First-principles data

When BaFe₄Sb₁₂ (Im3̄, No. 204) is calculated with SevenNet-0 (machine-learned potential), the energy of formation is -0.2 eV/atom.

In the lab, CoPt (P4/mmm) shows a formation enthalpy of -25 kJ/mol (thermochemical compilation). We ran revTPSS on Bh CoPt (P-6m2) (remark: doubtful: it includes the strain energy of another functional's geometry) and found that its energy of formation is 0.0 eV/atom.

In the lab, Al3Ni2 (P-3m1) shows a formation enthalpy of -283 kJ/mol (δ, 298 K). We ran BLYP on δ-Al3Ni2 (P-3m1) (remark: doubtful: it includes the strain energy of another functional's geometry) and found that its energy of formation is -0.6 eV/atom.

When SiNi₆Al (P4/mmm, No. 123) is calculated with DFT-PBE, the energy of formation is -0.4 eV/atom.

We ran DFT-PBE on CdZn2Ga2O6 (R3m) (remark: doubtful: it includes the strain energy of another functional's geometry) and found that its energy of formation is -1.5 eV/atom.

We ran DFT-PBE on CaAl₂HfO₆ (P4/mmm, No. 123) and found that its energy of formation is -2.9 eV/atom.

We ran PET-OMat-S (machine-learned potential) on SnC (Imm2) (remark: doubtful: it includes the strain energy of another functional's geometry) and found that its energy of formation is 1.0 eV/atom.

We ran WC on Rb₃BrI₂ (P3̄m1, No. 164) and found that its energy of formation is -1.9 eV/atom.

When GaBSb₂ (P3m1, No. 156) is calculated with SevenNet-0 (machine-learned potential), the energy of formation is 0.3 eV/atom.

When Ta2ZrMoC2 (P3m1) is calculated with DFT-PBEsol, the energy of formation is -0.5 eV/atom.

When GdGaAl2O6 (Cm) is calculated with MACE-MPA-0 (machine-learned potential), the energy of formation is -2.8 eV/atom.

When Ba₃Sr₂Bi₃ (P4̄m2, No. 115) is calculated with DFT-PBE, the energy of formation is -0.7 eV/atom.